Calculated properties

formula & symmetry & case & functional & remark & result & expt. \\
\hline
EuIr$_9$P$_5$ & P6$_3$/mmc & - & PBE+U & - & magnetic moment per atom 0.47 μ_B/atom & - \\
ZrMoN$_2$ & R$\bar{3}$m & - & rSCAN & - & calculated band-gap energy 0.00 eV & - \\
Sn3SSe5 & P3m1 & -1% biaxial strain in the (0001) plane & PBE+D3(BJ) & - & strain energy per atom 1.915 meV atom⁻¹; half-trace of the in-plane stress tensor (compression negative) -1.225 GPa & - \\
CoNi$_2$Pt & P2/m & in the unit cell of CoNi$_2$Cu & optB88-vdW & - & magnetic moment per atom 0.74 μ_B/atom & - \\
MgCu$_3$Cd$_2$O$_6$ & P4mm & at p = 3 GPa & LDA & - & density of states within about 0.4 eV of the Fermi energy 0.313 states/eV per atom & - \\
KCu$_2$VSe$_4$ & Ama2 & - & PBE & doubtful & average electron effective mass 2.87 mₑ & - \\
SrSnBr$_4$ & P4/nmm & at p = 1 GPa & optB88-vdW & - & calculated direct band gap 2.483 eV & - \\
rock-salt LaS & Fm$\bar{3}$m & - & PET-OMat-S (machine-learned potential) & - & G$_{VRH}$ 30.85 GPa; modulus of elasticity (Hill average) 81.74 GPa; C$_{11}$ 182.9 GPa; C$_{12}$ 25.12 GPa; C$_{44}$ 14.46 GPa; ν$_H$ 0.325 & - \\
Ge$_2$Si$_3$ & Imm2 & - & PBE & - & cell volume per atom 21.6 A^3/atom & - \\
Li$_2$ScAlO$_4$ & P$\bar{3}$m1 & - & PBE & - & density 2.735 g/cc; mean distance to the closest neighbouring atom 1.835 Å; a-axis lattice constant 3.062 Å; lattice parameter c 11.21 Å; Li-site bond length averaged over the 2 nearest neighbours 1.766 Å & - \\
Ga$_3$Al$_5$As$_8$ & P3m1 & - & PBEsol & - & average electron effective mass 0.11 mₑ & - \\
CoWP & Pnma & +1% uniaxial strain along [010], other dimensions held & AM05 & - & density of states within about 0.4 eV of the Fermi energy 0.606 states/eV per atom & - \\
TaRuCoAl & P4mm & at p = 4 GPa & PBEsol & - & density of states within about 0.2 eV of the Fermi energy 0.569 states/eV per atom; mean Fermi velocity ⟨v$_F$⟩ 3.349 10⁵ m/s & - \\
Sn$_5$MgSe$_6$ & P4mm & - & SCAN & - & calculated band-gap energy 0.20 eV & - \\
Ti$_3$Ta$_3$Al$_2$C$_4$ & P$\bar{3}$m1 & - & PBE & - & cell volume per atom 13.1 A^3/atom & - \\
Na2ClBr & Amm2 & - & PBEsol & - & cell volume per atom 25.8 A^3/atom & - \\
Mg$_2$SnSiO$_6$ & R3 & - & rigid-ion Morse (force field) & - & G$_{VRH}$ 74.32 GPa; modulus of elasticity (Hill average) 193.6 GPa; C$_{11}$ 328.6 GPa; C$_{12}$ 140.4 GPa; C$_{13}$ 76.71 GPa; C$_{33}$ 252.6 GPa & - \\
cinnabar-type CdTe & - & biaxial ε$_∥$ = -0.75%, (0001) plane & r²SCAN0 & doubtful: the step to a band edge, which was taken from another method's bands, may not hold here & calculated direct band gap 1.937 eV & unstrained CdTe (sphalerite, F-43m): band gap = 1.5 eV (at Γ) \\
TiMo$_3$N$_4$ & P2/m & biaxial ε$_∥$ = -1.6%, (100) plane & MACE-MPA-0 (machine-learned potential) & - & strain energy per atom 11.34 meV atom⁻¹; half-trace of the in-plane stress tensor (compression negative) -11.49 GPa & - \\
IrPtSi2 & Pmn21 & +1% uniaxial strain along [100] & PBE & - & cell volume per atom 14.9 A^3/atom & - \\
LaAlSi & I41md & -1% biaxial strain in the (001) plane & r²SCAN & - & cell volume per atom 22.6 A^3/atom & - \\
rock-salt PbTe & Fm-3m & - & PW91 & - & calculated band-gap energy 0.82 eV & band gap = 0.19 eV (rock salt, 4 K, earlier experiment) \\
rutile CrO$_2$ & P4$_2$/mnm & uniaxial strain ∥ [001]: +1.5%, transverse dimensions constant & LDA & - & magnetic moment per atom 0.67 μ_B/atom & unstrained CrO2 (P42/mnm): saturation moment per atom = 0.677 μB (0 K) \\
Al$_2$AsSb & R3m & - & LDA & - & ΔH$_f$ -0.30 eV atom⁻¹ & - \\
AlBN$_2$ & P$\bar{6}$m2 & at p = 1.5 GPa & PBE+D3 & - & cell volume per atom 11.8 A^3/atom & - \\
ScAlO3 & R3m & - & r²SCAN & - & average electron effective mass 2.26 mₑ & - \\
CdZnO$_2$ & Cm & ordered P1 structure with 54% unlike-atom pairs & r²SCAN & - & density 6.215 g/cc; mean distance to the closest neighbouring atom 2.038 Å; a-axis lattice constant 11.00 Å; cell parameter along the b axis 6.835 Å; lattice parameter c 8.100 Å; ∠(a, c) of the conventional cell 132.6 ° & - \\
B2 PdCu & Pm$\bar{3}$m & - & LDA & doubtful & density of states within about 0.2 eV of the Fermi energy 0.703 states/eV per atom & - \\
Cd$_2$PbSe$_3$ & I$\bar{4}$m2 & - & PBE & - & average electron effective mass 0.27 mₑ & - \\
ReSTe & R3m & - & PBE+D3(BJ) & - & a-axis lattice constant 3.237 Å; lattice parameter c 19.67 Å; density 9.652 g/cc; mean distance to the closest neighbouring atom 2.500 Å & - \\
InAl$_3$As$_4$ & Cm & uniaxially strained by -2% along [001] & PBEsol & - & cell volume per atom 23.9 A^3/atom & - \\
GaB$_3$N$_2$Sb$_2$ & P3m1 & - & PBE0 & - & calculated band-gap energy 0.00 eV & - \\